## ZnLaSi (P-6m2, no. 187), (0001) plane strained biaxially by +1%
r²SCAN+rVV10 results
volume: 22.7 Å3/atom

## CuNaKAs (Ama2, no. 40)
DFT (r2SCAN) results
volume: 24.5 Å3/atom

## NbW2VC4 (Cmmm, no. 65)
hybrid DFT (HSE06) results
volume: 10.0 Å3/atom

## A15 PtCr3, at p = 4.5 GPa
hybrid DFT (HSE06) results
volume: 12.0 Å3/atom
experimental value: PtCr3 (Pm-3n) at ambient pressure: volume = 13.03 Å³/atom (diffraction)

## CuSnSb2 (Cmmm)
hybrid DFT (HSE06) results
volume: 24.1 Å3/atom

## Sn2GeS3 (Cm, no. 8)
DFT (LDA) results
volume: 21.8 Å3/atom

## V2ZrSrO8 (P-3m1, no. 164)
r²SCAN+D3(BJ) results
volume: 15.5 Å3/atom

## Ga2Ru (Fddd, no. 70), (001) plane strained biaxially by +1.5%
SCAN+rVV10 results
volume: 14.0 Å3/atom